Calculated properties

LDA run on KInBiH [P3m1] finished: elastic tensor component C33 = 20.49 GPa, elastic tensor component C44 = 14.80 GPa, ν_VRH = 0.242, longitudinal sound velocity vl (polycrystalline) = 2.750 km s⁻¹, transverse sound velocity vt of the polycrystalline aggregate = 1.605 km s⁻¹, Debye temperature from elastic constants = 177.2 K
r²SCAN run on CsYbS2 [P63/mmc] finished: elastic tensor component C33 = 97.37 GPa, elastic tensor component C44 = 25.99 GPa, ν_VRH = 0.247, longitudinal sound velocity vl (polycrystalline) = 3.974 km s⁻¹, transverse sound velocity vt of the polycrystalline aggregate = 2.303 km s⁻¹, Debye temperature from elastic constants = 250.8 K
GGA-PBEsol run on La2Ni2SnSiAs2 [P4mm] finished: elastic tensor component C33 = 123.2 GPa, elastic tensor component C44 = 15.85 GPa, ν_VRH = 0.336, longitudinal sound velocity vl (polycrystalline) = 4.142 km s⁻¹, transverse sound velocity vt of the polycrystalline aggregate = 2.058 km s⁻¹, Debye temperature from elastic constants = 250.0 K
r²SCAN run on Sc2Co3Al [P6_3/mmc, no. 194] (remark: doubtful: a missing or small moment may come from starting with too little spin, or none) finished: elastic tensor component C33 = 236.2 GPa, elastic tensor component C44 = 36.97 GPa
GGA-PBEsol run on Mo2W5 [R-3m], on the lattice of Ta2W5 finished: elastic tensor component C33 = 418.6 GPa, elastic tensor component C44 = 140.4 GPa, ν_VRH = 0.292, longitudinal sound velocity vl (polycrystalline) = 5.191 km s⁻¹, transverse sound velocity vt of the polycrystalline aggregate = 2.815 km s⁻¹, Debye temperature from elastic constants = 370.0 K
GGA-PBEsol run on SrMg2Cu2 [I4/mmm, no. 139] finished: elastic tensor component C33 = 75.28 GPa, elastic tensor component C44 = 22.39 GPa, ν_VRH = 0.317, longitudinal sound velocity vl (polycrystalline) = 4.244 km s⁻¹, transverse sound velocity vt of the polycrystalline aggregate = 2.197 km s⁻¹, Debye temperature from elastic constants = 263.5 K
r²SCAN run on HfW2N [P4/nmm, no. 129] finished: elastic tensor component C33 = 504.0 GPa, elastic tensor component C44 = 127.3 GPa, ν_VRH = 0.289, longitudinal sound velocity vl (polycrystalline) = 5.342 km s⁻¹, transverse sound velocity vt of the polycrystalline aggregate = 2.909 km s⁻¹, Debye temperature from elastic constants = 401.9 K
HSE run on BaAuZn2Pb [I4mm] finished: elastic tensor component C33 = 70.09 GPa, elastic tensor component C44 = 23.22 GPa, ν_VRH = 0.309, longitudinal sound velocity vl (polycrystalline) = 3.001 km s⁻¹, transverse sound velocity vt of the polycrystalline aggregate = 1.577 km s⁻¹, Debye temperature from elastic constants = 178.6 K
LDA run on Pt4NiCd [P4/mmm, no. 123] finished: elastic tensor component C33 = 312.5 GPa, elastic tensor component C44 = 94.64 GPa, largest atomic spin magnetic moment = 0.668 μ_B, μ_orb of the most magnetic element = 0.002 μ_B, ν_VRH = 0.357, longitudinal sound velocity vl (polycrystalline) = 4.419 km s⁻¹
GGA-PBEsol run on ZrNiCuSi2 [I-4m2, no. 119] finished: elastic tensor component C33 = 291.0 GPa, elastic tensor component C44 = 105.3 GPa, ν_VRH = 0.276, longitudinal sound velocity vl (polycrystalline) = 6.737 km s⁻¹, transverse sound velocity vt of the polycrystalline aggregate = 3.750 km s⁻¹, Debye temperature from elastic constants = 519.8 K
GGA-PBEsol run on ScMo2B6 [P6/mmm, no. 191] finished: elastic tensor component C33 = 408.1 GPa, elastic tensor component C44 = 210.3 GPa, ν_VRH = 0.207, longitudinal sound velocity vl (polycrystalline) = 9.371 km s⁻¹, transverse sound velocity vt of the polycrystalline aggregate = 5.697 km s⁻¹, Debye temperature from elastic constants = 906.6 K
GGA-PBEsol run on MgTe (magnesium telluride) [I4/m, no. 87] finished: elastic tensor component C33 = 88.35 GPa, elastic tensor component C44 = 6.52 GPa, ν_VRH = 0.379, longitudinal sound velocity vl (polycrystalline) = 3.273 km s⁻¹, transverse sound velocity vt of the polycrystalline aggregate = 1.443 km s⁻¹, Debye temperature from elastic constants = 154.5 K
WC run on Li2NbF6 [P-31m, no. 162] finished: elastic tensor component C33 = 105.4 GPa, elastic tensor component C44 = 46.13 GPa, ν_VRH = 0.253, longitudinal sound velocity vl (polycrystalline) = 5.275 km s⁻¹, transverse sound velocity vt of the polycrystalline aggregate = 3.032 km s⁻¹, Debye temperature from elastic constants = 451.8 K
rev-vdW-DF2 run on Al2TeSe [P3m1, no. 156] finished: elastic tensor component C33 = 31.01 GPa, elastic tensor component C44 = 9.24 GPa, ν_VRH = 0.242
GGA-PBEsol run on Nb4W2AgCu [R-3m] finished: elastic tensor component C33 = 294.8 GPa, elastic tensor component C44 = 36.86 GPa, ν_VRH = 0.403, longitudinal sound velocity vl (polycrystalline) = 4.790 km s⁻¹, transverse sound velocity vt of the polycrystalline aggregate = 1.933 km s⁻¹, Debye temperature from elastic constants = 256.6 K
r²SCAN+D3(BJ) run on Na2PdCl6 (sodium hexachloropalladate(IV)) [R-3, no. 148] finished: elastic tensor component C33 = 25.48 GPa, elastic tensor component C44 = 11.04 GPa, ν_VRH = 0.282
GGA-PBEsol run on NaCaLaBr6 [P3], on the lattice of NaPbLaBr6 finished: elastic tensor component C33 = 42.16 GPa, elastic tensor component C44 = 18.27 GPa, ν_VRH = 0.311, longitudinal sound velocity vl (polycrystalline) = 3.277 km s⁻¹, transverse sound velocity vt of the polycrystalline aggregate = 1.715 km s⁻¹, Debye temperature from elastic constants = 188.0 K
GGA-PBEsol run on InAlW2O8 [P-3m1, no. 164] finished: elastic tensor component C33 = 37.81 GPa, elastic tensor component C44 = 19.63 GPa, median photon energy hν for optical transitions = 7.030 eV, ν_VRH = 0.255, longitudinal sound velocity vl (polycrystalline) = 3.821 km s⁻¹, transverse sound velocity vt of the polycrystalline aggregate = 2.192 km s⁻¹
rev-vdW-DF2 run on PbMgPF [P4/nmm, no. 129] finished: elastic tensor component C33 = 69.60 GPa, elastic tensor component C44 = 5.13 GPa, ν_VRH = 0.375, harmonic average of the effective mass of holes over crystal directions = 1.515 m0
BEEF-vdW run on rock-salt ZrN [Fm-3m] finished: elastic tensor component C33 = 527.4 GPa, elastic tensor component C44 = 114.2 GPa, ν_VRH = 0.248, longitudinal sound velocity vl (polycrystalline) = 7.848 km s⁻¹, transverse sound velocity vt of the polycrystalline aggregate = 4.543 km s⁻¹, Debye temperature from elastic constants = 652.2 K [observed: C44 138 GPa (rock salt), Poisson's ratio 0.25, Debye temperature 515 K (calorimetric, heat capacity)]
r²SCAN run on RbBiS2 [R3m, no. 160] finished: elastic tensor component C33 = 75.11 GPa, elastic tensor component C44 = 21.48 GPa, ν_VRH = 0.269, longitudinal sound velocity vl (polycrystalline) = 3.710 km s⁻¹, transverse sound velocity vt of the polycrystalline aggregate = 2.084 km s⁻¹, Debye temperature from elastic constants = 224.8 K
LDA run on H2Cd2O3 [P-3m1, no. 164] finished: elastic tensor component C33 = 122.6 GPa, elastic tensor component C44 = 2.35 GPa, ν_VRH = 0.409
GGA-PBEsol run on Sc4ZrAu [P4/mmm, no. 123] finished: elastic tensor component C33 = 94.25 GPa, elastic tensor component C44 = 49.78 GPa, ν_VRH = 0.299, longitudinal sound velocity vl (polycrystalline) = 4.359 km s⁻¹, transverse sound velocity vt of the polycrystalline aggregate = 2.332 km s⁻¹, Debye temperature from elastic constants = 276.8 K
GGA-PBEsol run on Mg2LaTaO6 [R-3] finished: elastic tensor component C33 = 267.1 GPa, elastic tensor component C44 = 73.72 GPa, ν_VRH = 0.285, longitudinal sound velocity vl (polycrystalline) = 6.599 km s⁻¹, transverse sound velocity vt of the polycrystalline aggregate = 3.620 km s⁻¹, Debye temperature from elastic constants = 514.0 K